[DFT (PBEsol)] AlGa5N2As4 (space group Cm, #8), -3% uniaxial strain along [001]: strain energy = 7.858 meV atom⁻¹, σ (uniaxial, tension positive) = -4.489 GPa
[MEAM (force field)] Ni5Mn (space group P-62m, #189) (remark: without LO-TO splitting): maximum zone-center phonon frequency (no LO-TO splitting) = 293 cm⁻¹
[DFT (r2SCAN)] RhNb5 (space group C2/m, #12): formation energy = -0.22 eV per atom
[optB88-vdW] L12 SnNi3 (space group Pm-3m, #221), +1% biaxial strain in the (001) plane, other dimensions held: Fermi-surface average of vF = 1.365 10⁵ m/s
[HSE06+D3] CIN (space group R3m, #160), at 1 GPa: a-axis length = 6.635 Å, length of lattice vector c = 5.814 Å, density = 3.437 g/cc, ⟨dNN⟩ = 1.438 Å, shortest I–neighbor distance in the first coordination shell = 2.000 Å, longest center-to-vertex distance in the I coordination polyhedron = 2.000 Å [experiment: CIN (hexagonal, R3m) at ambient pressure: a = 6.87, c = 6.02 Å]
[SevenNet-l3i5 (machine-learned potential)] Sn4PbSe5 (space group C2/m, #12), -1.2% biaxial strain in the (001) plane: volume = 27.9 Å³ per atom
[DFT-LDA] GaYN2 (space group P-3m1, #164) (remark: doubtful: it includes the strain energy of another functional's geometry): formation energy = -1.08 eV per atom
[HISS] UAsTe (space group P4/nmm, #129), +4.5% biaxial strain in the (001) plane, other dimensions held: magnetic moment = 0.68 Bohr magnetons per atom [experiment: unstrained UAsTe (I4/mmm): saturation moment per atom 0.43 μB (magnetization)]
[DFT (r2SCAN)] CuRuTaMg (space group P4222, #93): volume = 15.2 Å³ per atom
[DFT-LDA] orthorhombic CsPbBr3 (space group Pnma), -0.8% uniaxial strain along [010]: calculated direct band gap = 2.797 eV
[DFT-LDA] Sc3ZnO (space group Cmcm) (remark: doubtful: it includes the strain energy of another functional's geometry): formation energy = -1.57 eV per atom
[DFT (r2SCAN)] BaCoGa6 (space group P4/mmm), at 10 GPa: a-axis length = 4.152 Å, length of lattice vector c = 7.965 Å, density = 7.433 g/cc, ⟨dNN⟩ = 2.533 Å, shortest Co–neighbor distance in the first coordination shell = 2.428 Å, longest center-to-vertex distance in the Co coordination polyhedron = 2.428 Å
[DFT (PBEsol)] La5As4Bi (space group R-3m, #166): calculated band gap Eg = 0.00 eV
[PET-MAD-S 1.6 (machine-learned potential)] Hf3MgC (space group Pm-3m, #221): volume = 18.5 Å³ per atom
[DFT (r2SCAN)] Fe2AsTe (space group P63/mmc, #194) (remark: doubtful: it relaxed to a cell whose proportions differ from the given one's by over 8%; without LO-TO splitting): maximum zone-center phonon frequency (no LO-TO splitting) = 197 cm⁻¹
[DFT (PBEsol)] AlZn2AgSe4 (space group Pm, #6): lowest optical-branch frequency at the BZ center (negative for an imaginary mode) = 13.09 cm⁻¹